Computed values

We ran DFT (PBE) on the (100) facet of yttrium orthoniobate (YNbO4) (space group P21) (10.4 Å film) and found that its calculated band gap is 2.93 eV. As measured, bulk YNbO4 (C2/c) has a band gap of 4.4 eV (transmittance).

When the (111) cubic dimagnesium stannide surface (15.6 Å film) is calculated with PBEsol+D3(BJ), the E_vac − E_VBM is 3.38 eV.

When a thin film exposing the (110) face of lithium iodide (LiI) (about 11 Å thick, with Br for the outermost I) is calculated with DFT (PBE), the mean distance to the closest neighbouring atom is 2.747 Å, the separation of the outermost nuclei along the surface normal is 8.204 Å and the distance from a substituted site to the nearest host atom in the film is 2.650 Å.

We ran PBE+D3(BJ) on Al2NP (space group R3m) and found that its lattice constant a is 3.446 Å and its lattice constant c is 17.36 Å.

We ran DFT (PBE) on a Zn(In) center (site 3 of 3) in In3O6Sc (space group R3) (1 in 12) and found that its calculated maximum gap around the Fermi energy is 2.312 eV and its calculated HOMO-LUMO energy gap ΔE_HL is 0.000 eV.

When Si7Ge3CSn3 (space group Cm) is calculated with DFT (PBEsol), the density of electronic states g(E) within roughly 0.4 eV on either side of the Fermi level is 0.067 states/eV per atom.

We ran r2SCAN meta-GGA on the (11-20) CNNb2 surface (space group P3m1) (8.1 Å film) and found that its work function φ is 3.80 eV.

When the (100) InO2S2Ta surface (space group Cmmm) (13.5 Å film) is calculated with DFT (PBE), the E_vac − E_CBM is 7.01 eV.

When a V(Mo)^0 center in MoN2W (space group P3m1) (36-atom cell, from the pure elements) is calculated with DFT (PBE) (remark: doubtful: it includes the strain energy of another functional's geometry), the formation enthalpy is 1.37 eV.

When N substituting for O in a sheet of Tl2O (11.1% N) is calculated with r2SCAN meta-GGA, the total spin magnetic moment of the cell is 1 Bohr magnetons and the highest spin moment of any atom is 0.641 Bohr magnetons.

We ran r2SCAN meta-GGA on KLaO6Ti2 (space group I-42m) and found that its cell volume per atom is 11.9 Å³ per atom.

We ran HSEsol on cuprite red copper oxide and found that its calculated direct band gap is 2.115 eV. Measurements on Cu2O (Pn-3m) find a band gap of 2.17 eV (0 K).

We ran DFT (PBEsol) on a neutral Ge-on-Si antisite (site 2 of 7) in Ge3Si7 (space group R3m) (40-atom cell) and found that its average outward relaxation of the first-neighbor shell around the defect is 0.032 Å and its maximum atomic displacement in the host lattice is 0.038 Å.

We ran PBE+D3 on the (10-10) surface of SiAl2 (space group P-3m1) (7.4 Å film) and found that its density of electronic states g(E) within roughly 0.2 eV on either side of the Fermi level is 0.372 states/eV per atom.

When the (100) Ru2Si2Y surface (space group I4/mmm) (4.1 Å film) is calculated with PET-MAD-S 1.6 (machine-learned potential), the surface energy σ is 2.36 J m-2.

We ran r2SCAN meta-GGA on Nb2O8TaTi (space group Pm) and found that its cell volume per atom is 11.5 Å³ per atom.

We ran DFT (PBE) on Al2In2NSb3 (space group Cmm2) (remark: doubtful) and found that its density of electronic states g(E) within roughly 0.4 eV on either side of the Fermi level is 0.268 states/eV per atom.

When an O(P) center (site 2 of 2) in AsNb4P3 (space group C2) (16.7% O) is calculated with r2SCAN meta-GGA, the density of electronic states g(E) within roughly 0.4 eV on either side of the Fermi level is 0.330 states/eV per atom.

We ran r2SCAN+D3(BJ) on the (010) Cl3KNa2 surface (space group Immm) (11.8 Å film) and found that its calculated band gap is 5.78 eV.

We ran HSE06@PBE on a sheet of 3R-ZrCl2 (space group R3m) (1 layer) and found that its calculated direct band gap is 2.220 eV.

When the (001) surface of CoAl2 (space group P2/m) (12.7 Å film) is calculated with RPBE, the work function φ is 4.12 eV.

When NbP4Ta (space group Cm) is calculated with DFT (PBE), the shortest interatomic distance is 2.217 Å.

When an I(Se) center (site 1 of 3) in GaIn3Se3Te (space group P3m1) (1 in 12) is calculated with HSE06 hybrid DFT (remark: doubtful), the total spin magnetic moment of the cell is 0.000 Bohr magnetons and the highest spin moment of any atom is 0.000 Bohr magnetons.

We ran DFT (PBEsol) on the (100) GaInSTe surface (space group Pmn21) (4.1 Å film) and found that its E_vac − E_VBM is 5.37 eV.